DFT results

Crystal  Symmetry  Case  lab value  Theory  Remark  Calculated band gap [eV]
Li2Sr2AsP  Pmc2_1  -  -  GW (G₀W₀@HSE06)  -  2.18
Ca2Ti3PbO10  P-1  -  -  hybrid DFT (HSE06)  -  3.84
Na6AsBi  P-6m2  -  -  HISS  -  0.57
MnP-type NiSi  Pnma  (001) surface, 13.8 Å film  bulk NiSi (Pnma): band gap = 0 eV (a metal, no gap)  DFT (r2SCAN)  -  0.00
Ni3AgSn3  Cm  -  -  DFT (r2SCAN)  -  0.00
Ge2STe  -  two-dimensional (2D) nanosheet  -  DFT (LDA)  -  0.66
SrGa2Te4  Cccm  -  SrGa2Te4 (I4/mcm): band gap = 0.93 eV (powder, 295 K, diffuse reflectance)  GLLB-SC  -  1.11
Ag7Cu3  P4/mmm  (101) slab, 8.5 Å film  -  DFT (r2SCAN)  -  0.00
Hf3CoGe2  Pnma  (100) slab, 15.8 Å film  -  r²SCAN+rVV10  -  0.00
ZnGaAlO4  Imma  -  -  hybrid DFT (HSE06)  -  5.04
LaAt3  Cmcm  sheet, 1 layer  -  HSE06+D3(BJ)  -  2.60
BaCa2Mg2In2  R-3m  (11-20) slab, 10.2 Å film  -  hybrid DFT (HSE06)  -  0.00
BaRhCu2  R-3m  (11-20) slab, 6.4 Å film  -  rev-vdW-DF2  -  0.00
CrRh5  P-62m  (10-10) slab, 12.0 Å film  -  HSE12s  -  0.00
InGaNAs  R3m  (11-20) surface, 9.3 Å film  -  HISS  -  0.63
LaAu2AgAl2  P-3m1  -  -  rev-vdW-DF2  -  0.00
IrRhZnAl  F-43m  (110) surface, 10.5 Å film  -  hybrid DFT (HSE06)  -  0.00
MgCdSSe  Pm  (010) slab, 10.4 Å film  -  hybrid DFT (HSE06)  -  3.06
Dy2Pd2Cd  P4/mbm  -  -  PBEsol+U  -  0.00
CuNiZn2Ge  P2/m  -  -  DFT (r2SCAN)  -  0.00
Rh2O3  Pbcn  (010) surface, 10.3 Å film  bulk Rh2O3 (Rh2O3-I, corundum, R-3c): optical gap = 1.22 eV (indirect, weak transition near 830 nm, reflectance)  hybrid DFT (HSE06)  -  0.69
Sr2Pd2Ga  Fdd2  -  -  DFT (r2SCAN)  -  0.00
InGa2N2As  P3m1  (11-20) slab, 5.3 Å film  -  DFT (r2SCAN)  -  0.64
Pb2TaRuO6  R-3  (11-20) slab, 5.6 Å film  -  DFT (PBEsol)  doubtful: the gap is so narrow that the bands may be crossed or inverted  0.14